Computed values

With vdW-DF-cx, we obtain for a neutral gallium vacancy (site 3 of 3) in InGa3AlAs5 [Cm] (supercell of 30 atoms) a max. atomic spin moment ms of 0.203 μB.

Calculations on a bismuth-on-sulfur substitution (site 1 of 4) in NbMoS4 [Cm] (sublattice concentration 1/24) with PBE+D3(BJ) yield a substitution energy of 1.80 eV.

Calculations on a hydrogen-on-oxygen substitution in calcite-type MgCO3 (sublattice concentration 1/18) with vdW-DF-cx (remark: doubtful: it includes the strain energy of another functional's geometry) yield a substitution energy of 5.86 eV.

With DFT-PBE, we obtain for ScIn2GaO6 [R3] a Hill shear modulus of 66.05 GPa, a Young's modulus (Voigt–Reuss–Hill average) of 174.7 GPa, a C11 of 280.7 GPa, a C12 of 144.3 GPa, a C13 of 104.7 GPa and a C33 of 227.5 GPa.

Calculations on the (10-10) surface of Pb3SeTe2 [P-3m1] (film 7.9 angstroms in thickness) with DFT-PBE yield an average nearest-neighbor distance of 2.999 Å, a distance between the top and bottom atomic planes of the slab of 7.045 Å and a minimum interatomic distance of 2.857 Å.

With DFT (LDA), we obtain for Sc7AlN8 [Cmmm] a lattice parameter a of 6.208 Å, a cell length b of 17.59 Å and a cell parameter along the c axis of 3.109 Å.

Calculations on Ga2PAs [P-4m2] with DFT-PBEsol yield a lattice parameter a of 3.924 Å, a cell parameter along the c axis of 11.09 Å, a mass density of 4.774 g/cc, an average nearest-neighbor distance of 2.394 Å and a minimum interatomic distance of 2.372 Å.

With MACE-MPA-0 (machine-learned potential), we obtain for ScInGaAlO6 [Cm] a bulk modulus of 126 GPa.

With DFT-PBE, we obtain for a neutral I vacancy in gamma-CuI [F-43m] (32-atom cell) an average outward breathing displacement of the defect's nearest neighbours of 2.389 Å and a largest displacement magnitude among host-lattice atoms of 2.389 Å.

With DFT-HSE06, we obtain for a free-standing 2D crystal of 2H-WSSe (1L nanosheet) (remark: doubtful) a VBM depth below vacuum of 5.41 eV.

With DFT (LDA), we obtain for the (11-20) surface of PbCdSeTe [R3m] (film 8.7 angstroms in thickness) a VBM depth below vacuum of 5.30 eV.

Calculations on Al6Ga2P7N [Cm] with DFT-PBEsol yield an electron band mass of 0.18 m₀.

Calculations on In2Ga2P3As [Amm2] with WC yield an atomic volume of 23.5 Å^3/atom.

With DFT-PBE, we obtain for the (110) surface of MnCoPdNi [Pmm2] (film 8.5 angstroms in thickness) a magnetic moment of 1.61 μ_B/atom.

With DFT-r2SCAN, we obtain for a palladium-on-gold substitution (next to 10 Au and 2 Sn) in Au5Sn [R32] (Pd doping level: 5%) a near-Fermi-level density of states (DOS, window half-width ≈ 0.4 eV) of 0.284 states/eV per atom.

Calculations on HSnPO3 [Cc] with HSE06@PBE yield a calculated VBM–CBM gap of 4.33 eV.

Measurements on Zr2Ag (I4/mmm) find a volume of 21.08 Å³/atom (diffraction). With EAM (force field), we obtain for Zr2Ag [I4/mmm] (remark: doubtful: it relaxed to a cell whose proportions differ from the given one's by over 8%) an atomic volume of 21.4 Å^3/atom.

Experimentally, MoO3 (Pnma) has an ionisation energy of 9.5 eV. With rev-vdW-DF2, we obtain for a sheet of MoO3-II [P21/m] (3 layers) a VBM depth below vacuum of 8.68 eV.

Calculations on the (11-20) surface of TiTaC2 [R-3m] (4.7 Å film) with DFT-PBE yield a calculated VBM–CBM gap of 0.00 eV.

Calculations on a free-standing 2D crystal of rhombohedral CrBr3 (1L nanosheet) with DFT-HSE06 yield a VBM depth below vacuum of 7.51 eV.

With DFT-PBE, we obtain for a neutral nitrogen vacancy (site 3 of 8) in GeSi2N4 [Pm] (supercell of 28 atoms) (remark: doubtful) a net spin magnetic moment per cell of 0.499 μB and a max. atomic spin moment ms of 0.075 μB.

Calculations on a free-standing 2D crystal of SnPt2S3Se3 [Cm] (2 ML) with HSE06@PBE yield a calculated VBM–CBM gap of 1.33 eV.

With DFT-PBE, we obtain for a neutral yttrium vacancy (site 1 of 2) in C-type Y2O3 (supercell of 40 atoms) a net spin magnetic moment per cell of 3 μB and a max. atomic spin moment ms of 0.353 μB.

Calculations on a germanium-on-arsenic substitution (10-fold site) in CoAgAs4 [R-3m] (Ge doping level: 25%) with DFT-r2SCAN yield a near-Fermi-level density of states (DOS, window half-width ≈ 0.4 eV) of 0.489 states/eV per atom.